DFT results

formula  symmetry  system  theory  remark  formation enthalpy [eV/atom]  experiment
Ni3Bi4  C2/m  -  SevenNet-l3i5 (machine-learned potential)  -  -0.01  -
CuAl2-type chromium diantimonide  -  -  DFT-PBE  -  0.16  -
copper tantalum selenide  P$\bar{4}$3m, no. 215  -  PET-OMat-S+D3(BJ) (machine-learned potential)  -  -0.42  -
chromic chloride  -  freestanding sheet  DFT-PBE  doubtful: it includes the strain energy of another functional's geometry  -1.18  -
SiGeCOS  Cc, no. 9  -  LAK  doubtful: it includes the strain energy of another functional's geometry  -0.59  -
Cr2Cl3Br3  R3  sheet, 1 layer  MS2  doubtful: it includes the strain energy of another functional's geometry  -1.21  -
hafnium vanadium oxide (HfVO$_4$)  P2$_1$/m, no. 11  -  DFT-PBE  -  -2.85  -
Cu2Cd Laves phase  P63/mmc  -  PET-OMat-S (machine-learned potential)  -  0.01  Cu2Cd (MgZn2 type (C14), P63/mmc): formation enthalpy -6.4 kJ/mol, or -0.022 eV/atom (298 K)
lithium germanide (LiGe)  I4$_1$/a, no. 88  -  DFT-PBEsol  doubtful: it includes the strain energy of another functional's geometry  -0.30  -
IrCuAl$_4$ intermetallic  R$\bar{3}$m, no. 166  -  DFT-PBE  -  -0.45  -
half-Heusler ScNiSb  -  -  DFT-r2SCAN  doubtful: it includes the strain energy of another functional's geometry  -0.99  -
beta-iron tetraphosphide  C2/c, no. 15  -  DFT (LDA)  doubtful: it includes the strain energy of another functional's geometry  -0.49  -
AgCuNiSn intermetallic  Pm, no. 6  -  DFT-PBEsol  -  0.01  -
nickel ruthenium silicide (Ni$_3$RuSi$_8$)  Pm$\bar{3}$m, no. 221  -  PET-OMat-S (machine-learned potential)  -  -0.37  -
cobalt nickel iodide (CoNiI$_4$)  C2/m, no. 12  -  rev-vdW-DF2  -  -0.37  -
strontium tin titanium oxide (Sr$_2$SnTiO$_6$)  P4mm, no. 99  -  SevenNet-l3i5 (machine-learned potential)  -  -2.66  -
CoIr2Si6  Immm  -  PET-OMat-S (machine-learned potential)  -  -0.47  -
HfTiZrSe$_4$Te$_2$  Cm, no. 8  -  DFT (LDA)  doubtful: it includes the strain energy of another functional's geometry  -1.09  -
Ba2Pb2Zr3NbO12  I4mm  -  DFT-PBE  doubtful: it includes the strain energy of another functional's geometry  -2.72  -
Cr2I5Br  -  sheet  vdW-DF2  doubtful: it includes the strain energy of another functional's geometry  -0.80  -
tin bismuth sulfide (SnBi$_2$S$_3$)  Immm, no. 71  -  SCAN  doubtful: it includes the strain energy of another functional's geometry  -0.14  -
BiSb$_3$SeTe$_5$  Cm, no. 8  -  PET-MAD-S 1.6+D3(BJ) (machine-learned potential)  -  -0.20  -
In2AlPAs2  Cm  -  PBE+D3(BJ)  doubtful: it includes the strain energy of another functional's geometry  -0.26  -
γ-titanium monoaluminide  P4/mmm, no. 123  -  DFT-PBE  -  -0.41  formation enthalpy -72.7 kJ/mol
magnesium indium titanium nitride (MgIn$_2$TiN$_4$)  P$\bar{6}$m2, no. 187  -  DFT-PBEsol  -  -0.50  -
magnesium metavanadate  C2/m, no. 12  -  SCAN  doubtful: it includes the strain energy of another functional's geometry  -2.69  formation enthalpy -526.19 kcal/mol (298 K)
InVO4  Cmcm  -  DFT (LDA)  doubtful: it includes the strain energy of another functional's geometry  -2.33  -
molybdenum tantalum niobium oxide (Mo$_2$TaNbO$_8$)  Cmm2, no. 35  -  DFT (LDA)  -  -2.68  -
InSb3Te6  Cm  -  DFT (LDA)  -  -0.16  -
lanthanum iridium germanide (LaIrGe$_3$)  I4mm, no. 107  -  DFT-r2SCAN  -  -0.79  -
SnGeSbGaTe5  P3m1  -  rVV10  -  -0.15  -
cobalt palladium germanide (CoPdGe$_2$)  P2$_1$, no. 4  -  DFT-PBEsol  -  -0.26  -